PET-OMAD-S+D3(BJ) (machine-learned potential) gives a 2D sheet of orthorhombic BiSbSe2I2 [Pmc2_1, No. 26] (1-layer slab) a ΔHf of -0.4 eV per atom. r²SCAN gives the (11-20) surface of GeSi3C3Sn [P3m1] (5.0 Å film) a work function Φ of 4.7 eV. LDA gives a neutral Al interstitial in Cu2InAlSe4 [I-4] (32-atom cell) a calculated gap between the highest occupied and lowest unoccupied levels of 0.000 eV. PBE+D3(BJ) predicts that beta-InSe [P6_3/mmc, No. 194] has a calculated largest energy gap near the Fermi level of 0.407 eV and a calculated gap between the highest occupied and lowest unoccupied levels of 0.407 eV. As measured, it has a band gap of 1.28 eV.